Computed values

r²SCAN predicts that orthorhombic chrome carbide has an a-axis length of 5.549 Å, a b-axis lattice constant of 2.796 Å and a cell length c of 11.501 Å. When it is measured, a = 5.54, b = 2.833, c = 11.494 Å (diffraction, on the paper's own axes).

PBE+D3 gives CaFeSi2O6 [C2/c] a V/N of 11 Å3/atom. Experiment gives it a volume of 11.35 Å³/atom (diffraction).

r²SCAN gives Mo2S3 [P21/m] a V/N of 17 Å3/atom. Measurements on it find a volume of 16.48 Å³/atom (diffraction).

optB86b-vdW gives paraelectric antimony sulfoiodide a heat of formation of -0.4 eV per atom. Measurements on SbSI (phase not stated) find a formation enthalpy of -25.4 kcal/mol (vapour pressure measurement).

LDA gives VOCl [Pmmn] a heat of formation of -2.1 eV per atom. Experiment gives it a formation enthalpy of -609 kJ/mol (orthorhombic).

r2SCAN0 gives LaRh [Cmcm, #63] a heat of formation of -1.0 eV per atom. In experiments on it, the formation enthalpy is -113 kJ/mol (298 K, high temperature calorimetry).

revPBE gives corundum-type Mg4Nb2O9 a static dielectric constant of 16. Experiment gives it a static permittivity of 12.4 (powder, microwave dielectric measurement).

r2SCAN0 predicts that K2FeGe3Se8 [P2_1, #4] has a calculated smallest valence-to-conduction band separation at the same k-point of 3.31 eV. In the lab, it shows a band gap of 1.95 eV (monoclinic).

BEEF-vdW gives orthorhombic beryllium silicon nitride [Pna2_1, #33] a shear modulus of a randomly oriented polycrystal of 178 GPa, an isotropic modulus of elasticity E of 419 GPa, a Poisson coefficient ν in the isotropic approximation of 0.181, a C11 of 491 GPa, a C12 of 116 GPa and a C13 of 69.7 GPa.

vdW-DF-cx gives HfRh [Pm-3m, #221] a V/N of 17 Å3/atom. Experimentally, HfRh (Pm-3m) has a volume of 16.80 Å³/atom (diffraction).

LDA gives Nd4InSbS9 [P4_32_12, #96] a heat of formation of -1.6 eV per atom.

optB88-vdW gives delafossite cuprous ferrite [R-3m, #166] (remark: the same as without the splitting, since it is a metal in optB88-vdW) a maximum Gamma-point phonon wavenumber with the LO-TO correction of 664 cm-1.

rev-vdW-DF2 gives monoclinic silver orthovanadate a heat of formation of -1.2 eV per atom.

HSE06 predicts that BaLa2In2Se7 [Pbam, #55] has a calculated smallest valence-to-conduction band separation at the same k-point of 1.60 eV.

HSEsol predicts that rock salt strontium oxide has a heat of formation of -2.9 eV per atom. As measured, it has a formation enthalpy of -141.1 kcal/mol (NaCl type).

r2SCAN+rVV10 gives Ba2ZnV2O8 [P2_1/c, #14] an a-axis length of 7.867 Å, a b-axis lattice constant of 16.093 Å, a cell length c of 6.131 Å and a β of 90.46 degrees.

HSE06 gives Cs2SnI6 (cesium tin(IV) iodide) [Fm-3m, #225] a heat of formation of -1.0 eV per atom.

HSEsol predicts that Ba2YGaTe5 [Cmc21] has a calculated smallest valence-to-conduction band separation at the same k-point of 1.03 eV. Experiment gives Ba2YGaTe5 (Cmc21) a band gap of 1.08 eV (powder, diffuse reflectance).

r2SCAN0 gives Pd2HfIn [Fm-3m, #225] an a-axis length of 6.523 Å. In experiments on it, a = 6.534 Å (polycrystal, powder X-ray diffraction).

HISS predicts that monoclinic magnesium tungstate (using the r²SCAN-relaxed structure) has a calculated smallest valence-to-conduction band separation at the same k-point of 5.74 eV. In the lab, it shows a band gap of 4.95 eV (77 K, excitation threshold of thermally stimulated luminescence).

HSE06 gives Fe4O5 [Cmcm, #63] a heat of formation of -1.6 eV per atom.

rev-vdW-DF2 predicts that CsCl-type ErAu has an a-axis length of 3.535 Å. When it is measured, a = 3.535 Å (CsCl type, 298 K).

G₀W₀@r2SCAN, plus r2SCAN's shift by spin-orbit coupling gives K2Te (potassium telluride) [Fm-3m, #225] (at the r2SCAN+rVV10 geometry) a calculated smallest valence-to-conduction band separation at the same k-point of 3.87 eV.

optB88-vdW gives andradite (Ca3Fe2Si3O12) (remark: in its own antiferromagnetic order) a magnetic moment per atom of 0.0 μB per atom.